Mn₂ScB₂ in I4/mmm, No. 139
functional: r²SCAN
ΔHf: -0.49 eV per atom

monoclinic Ni₄B₃, (111̄) surface, spin polarization neglected
functional: RPBE
WF: 4.61 eV

PtAsP in P2₁3, No. 198
functional: HSE06
Nv*K* for holes (HSE06): 7.6
minimum effective mass of holes over all directions at the HSE06 level: 0.22 m_e
maximum effective mass of holes over all directions with the HSE06 hybrid functional: 0.22 m_e
min[E_VB1(k) − E_VB2(k)] for the top two valence bands near the VBM (HSE06): 0.60 eV
assured hole Fermi surface complexity factor (HSE06): 7.6
assured hole density-of-states effective mass (HSE06): 0.87 m_e

GaInZnS₄ in I4̄, No. 82, (100) surface
functional: r²SCAN
ionization energy: 6.52 eV

CoVSi in Pnma, No. 62
functional: r²SCAN
V/N: 11.9 Å^3/atom
measured: volume 12.23 Å³/atom (293 K, diffraction)

HoNa₃I₆ in C2, No. 5
functional: r²SCAN+rVV10
remark: 4f levels left out
calculated electronic band gap: 3.75 eV

CuLaBaSe₃ in Pnma, No. 62
functional: HSE06
calculated smallest valence-to-conduction band separation at the same k-point: 1.95 eV
bandgap calculated with spin–orbit coupling (SOC): 1.85 eV

GaAlTeO6 in P42nm
functional: HSE06
calculated electronic band gap: 3.80 eV

Ga₃AuHg₈Cu₄S₁₆ in I4̄, No. 82
functional: r²SCAN
shear modulus μ: 19 GPa
E-modulus: 52 GPa

RhCd₈Ag₁₆Si₇O₃₂ in P1, No. 1
functional: r²SCAN
V/N: 13.4 Å^3/atom

Cu8InGa7O16 in C2/m, (120) surface
functional: r²SCAN
E_surf: 0.82 J/m²

Pd5Au7 in C2/m
functional: r²SCAN
bulk modulus B0: 166 GPa